* Ga$_{2}$Ir intermetallic (P4/mmm): SevenNet-l3i5 (machine-learned potential) elastic constant C$_{44}$ 21.30 GPa, Poisson's ratio (Voigt–Reuss–Hill average) 0.411, longitudinal wave speed c$_{L}$ in a polycrystal 4.101 km/s, shear sound speed (polycrystalline) 1.597 km/s, Debye temperature Θ$_{D}$ from the average sound velocity 207.1 K
* C1 In2 N1 (R$\bar{3}$m): PET-OMat-S (machine-learned potential) elastic constant C$_{44}$ 68.78 GPa, Poisson's ratio (Voigt–Reuss–Hill average) 0.271, longitudinal wave speed c$_{L}$ in a polycrystal 5.474 km/s, shear sound speed (polycrystalline) 3.069 km/s, Debye temperature Θ$_{D}$ from the average sound velocity 426.3 K
* magnesium germanium nitride (R3m): AM05 elastic constant C$_{44}$ 48.70 GPa, Poisson's ratio (Voigt–Reuss–Hill average) 0.282, longitudinal wave speed c$_{L}$ in a polycrystal 7.090 km/s, shear sound speed (polycrystalline) 3.905 km/s, Debye temperature Θ$_{D}$ from the average sound velocity 561.9 K
* scandium aluminum nitride Sc$_{4}$AlN$_{5}$ (R$\bar{3}$m): PET-OMAD-S (machine-learned potential) elastic constant C$_{44}$ 144.8 GPa, Poisson's ratio (Voigt–Reuss–Hill average) 0.203, longitudinal wave speed c$_{L}$ in a polycrystal 9.760 km/s, shear sound speed (polycrystalline) 5.958 km/s, Debye temperature Θ$_{D}$ from the average sound velocity 892.9 K
* TaWAl10 (P312): SevenNet-l3i5 (machine-learned potential) elastic constant C$_{44}$ 44.81 GPa, Poisson's ratio (Voigt–Reuss–Hill average) 0.359, longitudinal wave speed c$_{L}$ in a polycrystal 5.643 km/s, shear sound speed (polycrystalline) 2.644 km/s, Debye temperature Θ$_{D}$ from the average sound velocity 353.8 K
* copper iron diselenide (R$\bar{3}$m), started as R-3m: PET-OMat-S (machine-learned potential) elastic constant C$_{44}$ 22.37 GPa, Poisson's ratio (Voigt–Reuss–Hill average) 0.357, longitudinal wave speed c$_{L}$ in a polycrystal 3.845 km/s, shear sound speed (polycrystalline) 1.814 km/s, Debye temperature Θ$_{D}$ from the average sound velocity 236.8 K
* yttrium aluminum gallium nitride YAlGa$_{2}$N$_{4}$ (I$\bar{4}$): PET-OMat-S+D3(BJ) (machine-learned potential) elastic constant C$_{44}$ 80.00 GPa, Poisson's ratio (Voigt–Reuss–Hill average) 0.332, longitudinal wave speed c$_{L}$ in a polycrystal 6.815 km/s, shear sound speed (polycrystalline) 3.417 km/s, Debye temperature Θ$_{D}$ from the average sound velocity 489.9 K
* scandium orthoaluminate (R3m): SevenNet-0 (machine-learned potential) elastic constant C$_{44}$ 115.2 GPa, Poisson's ratio (Voigt–Reuss–Hill average) 0.297, longitudinal wave speed c$_{L}$ in a polycrystal 9.056 km/s, shear sound speed (polycrystalline) 4.864 km/s, Debye temperature Θ$_{D}$ from the average sound velocity 735.1 K [experimental value: ScAlO3 (perovskite, Pnma): longitudinal speed of sound 10.08 km/s (isotropic aggregate value), transverse speed of sound 5.72 km/s (isotropic aggregate value)]
* hafnium molybdenum niobium nitride Hf$_{2}$MoNbN$_{4}$ (P$\bar{6}$m2): PET-MAD-S 1.6 (machine-learned potential) elastic constant C$_{44}$ 154.6 GPa, Poisson's ratio (Voigt–Reuss–Hill average) 0.222, longitudinal wave speed c$_{L}$ in a polycrystal 6.349 km/s, shear sound speed (polycrystalline) 3.794 km/s, Debye temperature Θ$_{D}$ from the average sound velocity 564.9 K
* rock salt zirconium(IV) carbide (Fm$\bar{3}$m): revPBE elastic constant C$_{44}$ 149.7 GPa, Poisson's ratio (Voigt–Reuss–Hill average) 0.206, longitudinal wave speed c$_{L}$ in a polycrystal 8.108 km/s, shear sound speed (polycrystalline) 4.934 km/s, Debye temperature Θ$_{D}$ from the average sound velocity 686.5 K [experimental value: C44 159.3 GPa (rock salt, single crystal), Poisson's ratio 0.2, longitudinal speed of sound 8.24 km/s (298 K), Debye temperature 587 K (diffraction)]
* MgB2F8 (P-3m1): SevenNet-0+D3(BJ) (machine-learned potential) elastic constant C$_{44}$ 23.93 GPa, Poisson's ratio (Voigt–Reuss–Hill average) 0.205
* InBSb2 (R3m): PET-MAD-S 1.6 (machine-learned potential) elastic constant C$_{44}$ 29.58 GPa, Poisson's ratio (Voigt–Reuss–Hill average) 0.272, empirical Vickers hardness estimate 4.308 GPa, longitudinal wave speed c$_{L}$ in a polycrystal 3.897 km/s, shear sound speed (polycrystalline) 2.183 km/s, Debye temperature Θ$_{D}$ from the average sound velocity 245.4 K
* TiMoN2 (P3m1): PET-OMat-S (machine-learned potential) elastic constant C$_{44}$ 200.3 GPa, Poisson's ratio (Voigt–Reuss–Hill average) 0.251, longitudinal wave speed c$_{L}$ in a polycrystal 8.600 km/s, shear sound speed (polycrystalline) 4.957 km/s, Debye temperature Θ$_{D}$ from the average sound velocity 762.2 K
* Cd2 Hg2 S3 Te1 (P3m1): Stillinger-Weber (force field) elastic constant C$_{44}$ 23.74 GPa, Poisson's ratio (Voigt–Reuss–Hill average) 0.311, longitudinal wave speed c$_{L}$ in a polycrystal 3.762 km/s, shear sound speed (polycrystalline) 1.970 km/s, Debye temperature Θ$_{D}$ from the average sound velocity 218.8 K
* C1 Hf2 N2 Ti1 (P$\bar{3}$m1): PET-OMat-S (machine-learned potential) elastic constant C$_{44}$ 172.8 GPa, Poisson's ratio (Voigt–Reuss–Hill average) 0.227, longitudinal wave speed c$_{L}$ in a polycrystal 6.528 km/s, shear sound speed (polycrystalline) 3.879 km/s, Debye temperature Θ$_{D}$ from the average sound velocity 569.6 K
* Li3Hg (Fm-3m): revPBE elastic constant C$_{44}$ 28.38 GPa, Poisson's ratio (Voigt–Reuss–Hill average) 0.337